At the DFT-r2SCAN level, monoclinic InFeGaF6 (indium iron gallium fluoride) in C2 shows a net magnetic moment μ of 0.44 μ_B/atom. According to DFT-PBEsol, tetragonal intermetallic HfIr5Sn4 in P4/mmm has a cell volume per atom of 17.0 A^3/atom. At the HSE06+D3(BJ) level, SrBi2S4 in R-3m (on the lattice of CaBi2S4) shows a computed lowest direct band-gap energy E_dir of 1.575 eV. At the DFT-PBEsol level, LaY4AlO9 in Cm (remark: doubtful) shows a directionally averaged hole effective mass (harmonic mean) of 1.820 mₑ. According to DFT-r2SCAN, B2 FeCo in Pm-3m has a cell volume per atom of 11.4 A^3/atom. In the lab, it shows a volume of 11.66 Å³/atom (diffraction). At the LMBJ level, monoclinic Pb2BiNbO6 (lead bismuth niobium oxide) in C2/m shows an electron effective mass m* of 0.68 mₑ. At the PET-OMat-S (machine-learned potential) level, tetragonal intermetallic La2Cu3ZnSn4 in P-4m2 (remark: without LO-TO splitting) shows an ω_max(Γ) of 210 cm-1. According to DFT-PBEsol, tetragonal Ba2SrRuO6 (barium strontium ruthenium oxide) in I4/m has a cell volume per atom of 15.2 A^3/atom. According to r2SCAN+rVV10, monoclinic C10H8N2 in P2_1/c (under an applied pressure of 3 GPa) has an electron effective mass m* of 3.15 mₑ. According to PET-OMat-S (machine-learned potential), CoIn3Sb3 in Fmm2 has a formation energy from the elements of 0.19 eV atom⁻¹. At the r2SCAN-L level, monoclinic Sc4SiGeTe2 in P2/m shows a computed energy gap of 0.00 eV. At the DFT-PBEsol level, tetragonal Ti2FeAuCo2Al2 in P-4m2 (biaxial ε∥ = +1.5%, (001) plane) shows a net magnetic moment μ of 0.00 μ_B/atom. At the HLE16 level, monoclinic Mg2ZnO3 (magnesium zinc oxide) in P2_1/m shows a directionally averaged hole effective mass (harmonic mean) of 1.529 mₑ. At the DFT-r2SCAN level, hexagonal intermetallic MnNi6Zn in P-6m2 shows an a of 5.034 Å, a lattice constant c of 4.075 Å, a density of 8.772 g cm⁻³, an average nearest-neighbor distance of 2.483 Å, a minimum first-shell coordination distance d_min of Ni of 2.458 Å and a longest Ni–neighbour distance in the first coordination sphere of 2.576 Å. According to DFT-PBEsol, tetragonal DyCuNiGe2 (dysprosium copper nickel germanide) in I-4m2 (-3% strain applied along the [100] axis) has a DOS within ~0.2 eV of EF of 1.824 states/eV per atom, a spin polarisation of the electronic states near the Fermi level of -74.11 %, a max. atomic spin moment ms of 4.653 Bohr magnetons, an elastic strain energy of 3.408 meV atom⁻¹ and a uniaxial stress (+ tensile, − compressive) of -3.409 GPa. According to DFT (LDA), VRh in P4/mmm (+2% uniaxial strain along [100]) has a DOS within ~0.2 eV of EF of 1.083 states/eV per atom, a mean Fermi velocity ⟨vF⟩ of 4.390 10⁵ m/s, an elastic strain energy of 5.420 meV atom⁻¹ and a uniaxial stress (+ tensile, − compressive) of 6.541 GPa.